Simulation summary

calcite-type FeCO3 / r²SCAN / V/N 9.7 Å³/atom [experiment: volume 9.77 Å³/atom (diffraction)]
rhombohedral BiFeO3 (space group R3c) / r²SCAN / shear modulus of a randomly oriented polycrystal 39.5 GPa / isotropic Young's modulus 106 GPa / polycrystalline Poisson's ratio ν 0.341 / c11 226 GPa / c12 122 GPa / c13 48.6 GPa [experiment: C11 215 GPa (by acoustic pump-probe spectroscopy, on a single crystal)]
perovskite RbMnF3 (space group Pm-3m) / PBE+U / V/N 16.2 Å³/atom
Li2SiO3 (space group Cmc21) / MACE-MPA-0 (a learned potential that was trained on PBE), at its own relaxed structure and not DFT's / V/N 10.2 Å³/atom [experiment: volume 9.84 Å³/atom (diffraction)]
triclinic CuWO4 (space group P-1) / RPBE, Reuss's bound, as under hydrostatic pressure (remark: it relaxed far from the starting structure) / bulk modulus B0 14 GPa [experiment: bulk modulus 139 GPa (triclinic cuproscheelite, high-pressure powder x-ray diffraction)]
rocksalt HfN (space group Fm-3m) / vdW-DF2 / c33 497 GPa / c44 96.8 GPa / c66 96.8 GPa [experiment: C44 150 GPa (rock salt)]
Rh (space group Fm-3m) / HSE06+D3 / TD 544 K [experiment: Debye temperature 480 K (low-temperature value)]
Cu1 Nb3 O8 (space group P2_1/c), geometry: r2SCAN / LAK / computed energy gap 0.83 eV [experiment: band gap 1.3 eV (300 K)]
cubic perovskite KMnF3 (space group Pm-3m) / SCAN / V/N 14.5 Å³/atom [experiment: volume 14.68 Å³/atom (240 K, diffraction)]
Co1 S2 (space group Pa-3) / r²SCAN / heat of formation -0.46 eV atom⁻¹ [experiment: formation enthalpy -33.5 kcal/mol (298 K)]
rhombohedral LiNbO3 (space group R3c) / revPBE+D3 (remark: of the electrons alone, at long wavelengths) / optical index n 2.30 / double refraction 0.0598 [experiment: refractive index 2.2 (average index), size of the birefringence 0.09 (single crystal, at 589 nm)]
α-SrSiO3 / HSE06 / lattice parameter along the a axis 12.379 Å / unit-cell parameter c 10.896 Å / β angle 111.66 degrees [experiment: a = 12.305, b = 7.129, c = 10.861 Å (single crystal, single-crystal diffraction, on the paper's own axes)]